DFT results

When Sc2O2S (P63/mmc) is calculated with DFT-HSE06, the computed least direct gap is 3.77 eV. We ran DFT-HSE06 on Cs3AsS4 (I-43m) and found that its computed least direct gap is 3.49 eV. In the lab, BeO (P63mc) shows a band gap of 10.6 eV (wurtzite). When wurtzite BeO (P63mc) is calculated with DFT-HSE06, the computed least direct gap is 9.58 eV. When Cu2CdSiTeS3 (Cm) is calculated with DFT-HSE06, the computed least direct gap is 1.80 eV and the computed band gap with spin-orbit coupling is 1.70 eV. We ran DFT-HSE06 on Rb2AgVCl6 (I4/m) and found that its computed least direct gap is 3.06 eV, its density is 3.35 g/cm³ and its energy above competing phases is 10 meV/atom. In the lab, ZnSiP2 (I-42d) shows a smallest direct gap of 2.96 eV (298 K). When chalcopyrite ZnSiP2 is calculated with DFT-HSE06, the computed least direct gap is 1.99 eV. We ran DFT-HSE06 on BaSr2MgSi2O8 (P-3m1) and found that its computed least direct gap is 6.83 eV. Measurements on LiTaO3 (R3c) find a smallest direct gap of 4.9 eV (298 K) and a density of 7.45 g/cm³ (3m, single crystal). When ferroelectric LiTaO3 (R3c) is calculated with DFT-HSE06, the computed least direct gap is 5.44 eV, the density is 7.46 g/cm³ and the energy above competing phases is -38 meV/atom. When Li2SrCl4 (I-42d) is calculated with DFT-HSE06, the computed least direct gap is 6.86 eV and the computed band gap with spin-orbit coupling is 6.84 eV. We ran r2SCANh on AgZn2BO4 (I-42m) and found that its computed least direct gap is 2.78 eV, its density is 6.31 g/cm³ and its energy above competing phases is 43 meV/atom. When BaCd2(PO4)2 (R-3) is calculated with DFT-HSE06, the computed least direct gap is 4.47 eV. We ran r2SCAN0 on Ba3P6O6N8 (P-3) and found that its computed least direct gap is 7.17 eV, its density is 4.49 g/cm³ and its energy above competing phases is -68 meV/atom.